When SrPbTi2O6 (space group No. 25) is calculated with GGA-PBEsol, the E_form is -2.80 eV/atom.
When SrSn6N8 (space group Imm2) is calculated with WC (remark: doubtful: it includes the strain energy of another functional's geometry), the E_form is 0.09 eV/atom.
We ran GGA-PBEsol on AgMgN (space group No. 194) (remark: without LO-TO splitting) and found that its highest phonon wavenumber at q = 0 (without LO–TO splitting) is 583 cm⁻¹.
We ran SCAN on HfRhGe (space group P-62m) (-2% biaxial strain in the (0001) plane) and found that its DOS within ~0.2 eV of EF is 0.497 states/eV per atom.
We ran SevenNet-l3i5 (machine-learned potential) on Na4OI2 (space group I4/mmm) and found that its E_form is -1.34 eV/atom.
We ran DFT-LDA on TlCu4Se3 (space group No. 123) and found that its theoretical E_gap is 0.00 eV.
When Ni2Si (space group Fm-3m) is calculated with r2SCAN meta-GGA (remark: without LO-TO splitting), the highest phonon wavenumber at q = 0 (without LO–TO splitting) is 405 cm⁻¹.
When MnCd3 (space group P4/mmm) is calculated with PET-OMat-S (machine-learned potential) (remark: doubtful: it relaxed to a cell whose proportions differ from the given one's by over 8%), the elastic stiffness c44 is 53.39 GPa, the highest Γ-point phonon frequency of the simulation cell is 166.8 cm⁻¹ and the Hill-averaged Poisson ratio is 0.257.
When stannous sulfate (space group No. 62) (at 3 GPa) is calculated with rVV10 (remark: without LO-TO splitting), the highest phonon wavenumber at q = 0 (without LO–TO splitting) is 1139 cm⁻¹.
We ran HSE06 hybrid DFT on Sc2InAlO6 (space group No. 146) (+2% biaxial strain in the (0001) plane, other dimensions held) and found that its theoretical direct band gap is 5.293 eV.
We ran GGA-PBEsol on LiHgSn (space group P63/mmc) and found that its theoretical E_gap is 0.00 eV.
We ran GFN1-xTB (tight binding) on PbSi7C8 (space group No. 156) (at 20 GPa) and found that its lowest optical phonon frequency at Γ (imaginary shown as negative) is 56.80 cm⁻¹.
We ran r2SCAN+D3(BJ) on phosphorus triiodide (space group No. 173) and found that its bulk modulus B0 is 8 GPa.
We ran GGA-PBE on TiGeO4 (space group Pmmm) and found that its maximum first-shell Ge–neighbour separation r_max is 1.992 Å.
When wurtzite boron phosphide (+1% biaxial strain in the (0001) plane) is calculated with r2SCAN meta-GGA, the average volume per atom is 11.9 A^3/atom. Experimentally, unstrained BP (F-43m) has a volume of 11.77 Å³/atom (diffraction).
When In2ScTiO6 (space group No. 87) (on the lattice of La2ScTiO6) is calculated with GGA-PBE, the mean distance to the closest neighbouring atom is 2.099 Å and the mean bond length between the In site and its 8 nearest neighbours is 2.626 Å.